* B1 Co3 Zr1 [Pm-3m, no. 221]: GAM electronic DOS in a window of about ±0.2 eV centered on the Fermi energy 0.307 states/eV per atom, arithmetic mean of the Voigt and Reuss shear moduli 127.2 GPa, VRH Young's modulus 319.1 GPa, c11 465.4 GPa, c12 91.30 GPa, c44 97.87 GPa
* ordered SrNiRuSi1.5Ge0.5 [C2, no. 5]: HSE12s+SOC electronic DOS in a window of about ±0.2 eV centered on the Fermi energy 0.241 states/eV per atom
* La2 Ni1 P2 [I4/mmm, no. 139], +3% (100) biaxial strain: GGA-PBEsol electronic DOS in a window of about ±0.2 eV centered on the Fermi energy 0.299 states/eV per atom, E(ε) − E(0) 16.16 meV atom⁻¹, mean biaxial stress (tension positive) 3.540 GPa
* In1 N1 Sn3 [Pm-3m, no. 221]: r²SCAN electronic DOS in a window of about ±0.2 eV centered on the Fermi energy 0.457 states/eV per atom
* TaBTe [R-3m]: HSEsol electronic DOS in a window of about ±0.2 eV centered on the Fermi energy 0.175 states/eV per atom
* C1 N3 Nb2 Ti2 [Pm, no. 6], with the lattice vectors of Nb2W2CN3: r²SCAN electronic DOS in a window of about ±0.2 eV centered on the Fermi energy 0.391 states/eV per atom, spin polarisation near the Fermi level 27.66 %, largest single-site spin moment (m_max) 0.528 Bohr magnetons
* Cd1 N2 W1 [P63mc, no. 186]: r²SCAN electronic DOS in a window of about ±0.2 eV centered on the Fermi energy 0.149 states/eV per atom
* Co2 Ir1 Si3 [P4/mmm, no. 123]: GGA-PBEsol electronic DOS in a window of about ±0.2 eV centered on the Fermi energy 0.666 states/eV per atom
* C15 TaV2 [Fd-3m, no. 227], +0.8% (111) biaxial strain: SCAN+rVV10 electronic DOS in a window of about ±0.2 eV centered on the Fermi energy 1.443 states/eV per atom, E(ε) − E(0) 0.293 meV atom⁻¹, mean biaxial stress (tension positive) 0.875 GPa
* Cd1 Hg2 S1 Te2 [C222, no. 21]: SOGGA electronic DOS in a window of about ±0.2 eV centered on the Fermi energy 0.029 states/eV per atom
* Zr2Mg [I4/mmm]: GGA-PBEsol electronic DOS in a window of about ±0.2 eV centered on the Fermi energy 0.782 states/eV per atom, mean magnitude of the group velocity on the Fermi surface 3.313 10⁵ m/s, direction-averaged Drude plasma frequency 3.903 eV, bare in-plane plasma frequency ωp,ab 4.159 eV, ħω_p,c 3.331 eV, orientation-averaged ρλ product 14.80 10⁻¹⁶ Ω m²
* In5N2PAs2 [R3m], +1.6% biaxial strain in the (0001) plane: LDA electronic DOS in a window of about ±0.2 eV centered on the Fermi energy 0.091 states/eV per atom
* Mo2 Ti1 [Cmmm, no. 65], with the lattice vectors of TiNb2: r²SCAN electronic DOS in a window of about ±0.2 eV centered on the Fermi energy 1.264 states/eV per atom
* Rh1 V4 [C2/m, no. 12]: r²SCAN electronic DOS in a window of about ±0.2 eV centered on the Fermi energy 0.786 states/eV per atom
* Y4AsSbBi2 [P2/m], on the lattice of Sc4AsSbBi2: r²SCAN electronic DOS in a window of about ±0.2 eV centered on the Fermi energy 0.125 states/eV per atom
* lithium metal (Li) [Im-3m, no. 229], +2.4% uniaxial deformation along [001], cell otherwise fixed: r²SCAN electronic DOS in a window of about ±0.2 eV centered on the Fermi energy 0.441 states/eV per atom, mean magnitude of the group velocity on the Fermi surface 9.309 10⁵ m/s, direction-averaged Drude plasma frequency 6.910 eV, bare in-plane plasma frequency ωp,ab 6.915 eV, ħω_p,c 6.899 eV, orientation-averaged ρλ product 9.804 10⁻¹⁶ Ω m² [experimental value: unstrained Li (Im-3m): plasma energy = 6.4 eV (Drude fit to optical data)]